First-principles data

PET-OMAD-S (machine-learned potential) gives CuAu-ordered InGaSb2 (P-4m2) a V/N of 31.5 Å3/atom.
SevenNet-l3i5 (machine-learned potential) predicts that ZrWC (P3m1) has a V/N of 14.6 Å3/atom.
DFT-PBEsol gives Al3 As2 In3 P4 (Cm) a V/N of 23.6 Å3/atom.
Experimentally, Ge (Fd-3m) has a volume of 22.63 Å³/atom (diffraction). WC predicts that diamond-cubic germanium (Fd$\bar{3}$m) has a V/N of 23.0 Å3/atom.
Experimentally, CdBiO2Cl (P21/m) has a volume of 18.65 Å³/atom (293 K, diffraction). PBE+D3 predicts that CdBiO2Cl (P21/m) has a V/N of 19.8 Å3/atom.
In experiments on MgCr2O4 (Fd-3m), the volume is 10.33 Å³/atom (diffraction). DFT-PBEsol predicts that MgCr2O4 (Fd-3m) (remark: not the ground state) has a V/N of 10.3 Å3/atom.
rev-vdW-DF2 predicts that Al3 B3 In2 N8 (Pm) has a V/N of 9.9 Å3/atom.
PET-OMat-S (machine-learned potential) predicts that As1 Ca1 Fe2 P1 (I4mm) has a V/N of 15.5 Å3/atom.
SevenNet-l3i5 (machine-learned potential) gives Ba2 Cl1 F2 I1 (P4mm) a V/N of 28.4 Å3/atom.
SevenNet-l3i5+D3(BJ) (machine-learned potential) gives Mo1 S1 Te1 (P6$_{3}$mc) a V/N of 20.5 Å3/atom.
Experiment gives YNbO4 (C2/c) a volume of 12.36 Å³/atom (diffraction). DFT-PBE predicts that YNbO4 (P2/c) has a V/N of 12.5 Å3/atom.
In experiments on Mo3 Te3 Tl1 (P63/m), the volume is 25.20 Å³/atom (diffraction). PET-OMAD-S (machine-learned potential) gives Mo3 Te3 Tl1 (P6$_{3}$/m) a V/N of 25.1 Å3/atom.
Measurements on Ge1 Hf1 O4 (I41/a) find a volume of 10.34 Å³/atom (diffraction). DFT-PBEsol gives Ge1 Hf1 O4 (P2$_{1}$/m) a V/N of 17.7 Å3/atom.
r2SCAN+rVV10 predicts that Se1 Te1 W1 (Pm) has a V/N of 23.3 Å3/atom.
DFT-PBEsol gives Rb2ScTlCl6 (Fm-3m) a V/N of 32.2 Å3/atom.
PBE+D3 gives Ba2 I2 O1 (Ibam) a V/N of 35.2 Å3/atom.
DFT-PBEsol predicts that trigermanium tetranitride (I$\bar{4}$3d) has a V/N of 11.3 Å3/atom.
DFT-PBE gives Ca1 F4 Mg1 (I4$_{1}$md) a V/N of 13.8 Å3/atom.
DFT-PBE gives HfSiC2 (R3m) a V/N of 13.4 Å3/atom.
RPBE gives O9 Sr3 Ti2 Zr1 (Cmmm) a V/N of 13.3 Å3/atom.
Experimentally, BAs (F-43m) has a volume of 13.63 Å³/atom (diffraction). PET-OMAD-S+D3(BJ) (machine-learned potential) predicts that c-boron monoarsenide has a V/N of 13.3 Å3/atom.
r2SCAN+SOC gives thorium dodecaboride (Fm$\bar{3}$m) a V/N of 8.4 Å3/atom.
DFT-r2SCAN gives RbInBr4 (P21/c) a V/N of 35.2 Å3/atom.
DFT-PBEsol gives Ag6GaSn (P-6m2) a V/N of 17.3 Å3/atom.
PBE+D3(BJ) gives Mo1 Re1 S3 Se1 (Pm) a V/N of 17.7 Å3/atom.
DFT-PBEsol predicts that Cu3 Pt1 (Pm$\bar{3}$m) has a V/N of 12.4 Å3/atom.
DFT-r2SCAN gives Al1 Ga2 O6 Sc1 (P1) a V/N of 10.8 Å3/atom.
Measurements on MgGeO3 (C2/c) find a volume of 10.88 Å³/atom (293 K, diffraction). SevenNet-0 (machine-learned potential) gives magnesium metagermanate (C2/m) a V/N of 11.3 Å3/atom.
DFT-r2SCAN predicts that Mg3 S4 Zn1 (P$\bar{1}$) has a V/N of 17.2 Å3/atom.
In the lab, Al2O3 (R-3c) shows a volume of 8.50 Å³/atom (diffraction). MACE-MPA-0+D3(BJ) (machine-learned potential) gives Rh2O3(II)-type aluminum(III) oxide a V/N of 8.4 Å3/atom.
DFT-PBE gives Si4 W1 Zr1 (F222) a V/N of 15.2 Å3/atom.
Measurements on PbFBr (P4/nmm) find a volume of 22.10 Å³/atom (diffraction). DFT-PBEsol predicts that matlockite-type PbFBr has a V/N of 21.6 Å3/atom.